Simulation summary

| Formula | Symmetry | Functional | ΔEf [eV per atom] | expt. |
|---|---|---|---|---|
| CsAg2I3 | P21 | r2SCAN | -0.8 | - |
| CsPrTeCl2 | Pnma | r²SCAN+rVV10 | -2.2 | - |
| RbTi3N4 | R-3m | r2SCAN | -1.5 | - |
| monoclinic Ga2S3 | Cc | r2SCAN | -0.8 | formation enthalpy -516 kJ/mol (298 K, thermochemical tables) |